Calculated properties

hybrid DFT (HSE06) gives InSb$_2$S$_4$Cl (space group C2/m, monoclinic) a cell parameter a of 20.495 angstrom, a b lattice parameter of 3.847 angstrom, a cell parameter along the c axis of 12.001 angstrom and a lattice angle β of 120.04 degrees. In the lab, it shows a = 19.877, b = 3.852, c = 11.484 Å (293 K, X-ray diffraction, on the paper's own axes).

DFT (PBE) predicts that ZrSiS (zirconium silicon sulfide) (space group P4/nmm, tetragonal) has a cell parameter a of 3.551 angstrom and a cell parameter along the c axis of 8.153 angstrom. When ZrSiS (P4/nmm) is measured, a = 3.546, c = 8.055 Å (tetragonal layered).

BLYP gives YNaTe$_4$O$_{10}$ (space group P4$_2$/nbc, tetragonal) a cell parameter a of 9.227 angstrom and a cell parameter along the c axis of 13.947 angstrom. In the lab, it shows a = 8.934, c = 13.485 Å (298 K, diffraction).

DFT-LDA predicts that zircon-type thulium(III) phosphate has a cell parameter a of 6.718 angstrom and a cell parameter along the c axis of 5.886 angstrom. In the lab, TmPO4 (I41/amd) shows a = 6.848, c = 5.994 Å (zircon).